Calculated properties

We ran HSE on Al2MoO6 (P42/mnm) and found that its volume is 10 Å³ per atom. When Y4CuTe3 (R-3m) is calculated with HSE, the volume is 28 Å³ per atom. When CaPt2Zn4 (P42/mnm) is calculated with r²SCAN, the volume is 17 Å³ per atom. When Sc5SiSe4 (I4/m) is calculated with GGA-PBEsol, the volume is 20 Å³ per atom. When Nb8Os (I4/mmm) is calculated with r²SCAN, the volume is 17 Å³ per atom. When Ba2CuScO4 (P4/mmm) is calculated with r²SCAN0, the volume is 17 Å³ per atom. We ran r²SCAN on KNaGeO3 (Pna21) and found that its volume is 15 Å³ per atom. We ran r²SCAN on Ba3RhZn2 (Cmcm) and found that its volume is 34 Å³ per atom. We ran r²SCAN on CrRh3 (Pm-3m) and found that its volume is 14 Å³ per atom. When La2ZnIrO6 (P21/c) is calculated with r²SCAN, the volume is 13 Å³ per atom. We ran r²SCAN on VMnB3 (Cmcm) and found that its volume is 8 Å³ per atom. We ran HSE on Ca2Zr3O8 (C2/m) and found that its volume is 14 Å³ per atom. When CaTi2SnO6 (Pmc21) is calculated with r²SCAN, the volume is 12 Å³ per atom. We ran r²SCAN+U on SnV3O9 (P-1) and found that its volume is 14 Å³ per atom. When ScZn2Ge (P4/mmm) is calculated with r²SCAN, the volume is 16 Å³ per atom. Experimentally, LiFePO4 (Pnma) has a volume of 10.40 Å³/atom (293 K, diffraction). We ran r²SCAN+U on alpha-LFP and found that its volume is 10 Å³ per atom. We ran r²SCAN on Ti10In3Sb3 (P-62m) and found that its volume is 19 Å³ per atom. We ran HSE on HgGa4As4S (R3m) and found that its volume is 23 Å³ per atom. We ran r²SCAN on MnCu5 (C2/m) and found that its volume is 12 Å³ per atom. When Sc5HfN4 (C2/m) is calculated with r²SCAN, the volume is 14 Å³ per atom. When Ag2MgSiTeS3 (Cm) is calculated with r²SCAN, the volume is 24 Å³ per atom. We ran r²SCAN on ordered Mg0.25Cd0.25Zn0.5S (I-42m) and found that its volume is 22 Å³ per atom. We ran r²SCAN on LiGdTe2 (R-3m) and found that its volume is 30 Å³ per atom. We ran r²SCAN+rVV10 on Sc7V9O24 (P1) and found that its volume is 11 Å³ per atom.